r2SCAN run on RhNi2Mg3 in P4/mmm (remark: without LO-TO splitting) finished: ω_max(Γ) = 331 cm⁻¹
r2SCAN run on ordered CdCu2S1.5Se1.5 in No. 156 (remark: without LO-TO splitting) finished: ω_max(Γ) = 298 cm⁻¹
r2SCAN run on Zr2CuSn in P4/mmm (remark: without LO-TO splitting) finished: ω_max(Γ) = 244 cm⁻¹
r2SCAN run on intermetallic MnCo in No. 187 (remark: without LO-TO splitting) finished: ω_max(Γ) = 318 cm⁻¹
HSE06 run on intermetallic TaVMoRu in No. 99 (remark: without LO-TO splitting) finished: ω_max(Γ) = 336 cm⁻¹
HSE06 run on intermetallic NbPt3 in No. 221, lattice fixed to that of NbCo3 (remark: without LO-TO splitting) finished: ω_max(Γ) = 350 cm⁻¹
PBEsol run on Ca2CdTeO6 in Fm-3m (remark: without LO-TO splitting) finished: ω_max(Γ) = 805 cm⁻¹
PBEsol run on TaWMoP3 (tantalum tungsten molybdenum phosphide) in No. 8 (remark: without LO-TO splitting) finished: ω_max(Γ) = 426 cm⁻¹
PET-MAD-S 1.6 (machine-learned potential) run on GaIn2SbAs2 in No. 119 (remark: without LO-TO splitting) finished: ω_max(Γ) = 236 cm⁻¹
r2SCAN+D3(BJ) run on SiSe2 in P-3m1 (remark: without LO-TO splitting) finished: ω_max(Γ) = 474 cm⁻¹ [measured: SiSe2 (bulk chain structure of edge-sharing tetrahedra, Ibam): highest zone-centre phonon = 515 cm⁻¹ (Raman)]
PET-OMat-S (machine-learned potential) run on intermetallic GdPt5Al2 in No. 139 (remark: without LO-TO splitting) finished: ω_max(Γ) = 337 cm⁻¹
WC run on Rb2AuBr (rubidium gold bromide) in No. 63 (remark: without LO-TO splitting) finished: ω_max(Γ) = 119 cm⁻¹
Stillinger-Weber (force field) run on Cd3Hg2Se5 in R3m, +1% biaxial strain in the (10-10) plane (remark: without LO-TO splitting) finished: ω_max(Γ) = 252 cm⁻¹
r2SCAN run on intermetallic IrAg7 in No. 225 (remark: without LO-TO splitting) finished: ω_max(Γ) = 184 cm⁻¹
HSE06 run on ZnN6 (zinc nitride) in No. 5 (remark: without LO-TO splitting) finished: ω_max(Γ) = 2296 cm⁻¹
r2SCAN run on ordered Mg0.4Hg0.2Zn0.4Te in No. 160 (remark: without LO-TO splitting) finished: ω_max(Γ) = 285 cm⁻¹
PET-OMat-S (machine-learned potential) run on Cd4SSe3 in Pm, -1.6% biaxial strain in the (001) plane (remark: without LO-TO splitting) finished: ω_max(Γ) = 253 cm⁻¹
PBEsol run on B2CO in No. 122, 10 GPa (remark: without LO-TO splitting) finished: ω_max(Γ) = 1246 cm⁻¹
PBEsol run on InGa3P3Sb in Pm, +2.25% shear strain between [010] and [100] (remark: without LO-TO splitting) finished: ω_max(Γ) = 342 cm⁻¹
r2SCAN run on ZrF4 in Fdd2 (remark: without LO-TO splitting) finished: ω_max(Γ) = 660 cm⁻¹
LDA run on half-Heusler IrHfSb (remark: without LO-TO splitting) finished: ω_max(Γ) = 188 cm⁻¹
r2SCAN run on VNO in No. 14 (remark: without LO-TO splitting) finished: ω_max(Γ) = 798 cm⁻¹
PBEsol run on K2Ca2BiAs (potassium calcium bismuth arsenide) in No. 99, +0.75% (001) biaxial strain (remark: without LO-TO splitting) finished: ω_max(Γ) = 205 cm⁻¹
PBEsol run on PbSnGe3Si3 in No. 6, +2% biaxial strain parallel to (001), zero out-of-plane strain (remark: without LO-TO splitting) finished: ω_max(Γ) = 366 cm⁻¹
optPBE-vdW run on PtSSe in No. 12, -1.2% (100) biaxial strain (remark: without LO-TO splitting) finished: ω_max(Γ) = 317 cm⁻¹
r2SCAN run on CuF3 (copper fluoride) in No. 182, -3% (10-10) biaxial strain (remark: without LO-TO splitting) finished: ω_max(Γ) = 558 cm⁻¹
rVV10 run on Sc2GeS4 in No. 166 (remark: without LO-TO splitting) finished: ω_max(Γ) = 347 cm⁻¹
PBEsol run on intermetallic Mo6Mn4CoPd in No. 139 (remark: without LO-TO splitting) finished: ω_max(Γ) = 343 cm⁻¹
PBEsol run on Sr2CdH6 (strontium cadmium hydride) in No. 225, lattice fixed to that of Ba2CdH6 (remark: without LO-TO splitting) finished: ω_max(Γ) = 1190 cm⁻¹
PBEsol run on Pt3Au2Cu in P-3m1, -1.5% uniaxial strain along [1-100], other dimensions held (remark: without LO-TO splitting) finished: ω_max(Γ) = 252 cm⁻¹
r2SCAN run on intermetallic CoCu4In in No. 216 (remark: not the ground state; doubtful; without LO-TO splitting) finished: ω_max(Γ) = 346 cm⁻¹
SevenNet-0 (machine-learned potential) run on In3Al2GaSb6 in P31m, +0.75% biaxial strain in the (0001) plane (remark: without LO-TO splitting) finished: ω_max(Γ) = 269 cm⁻¹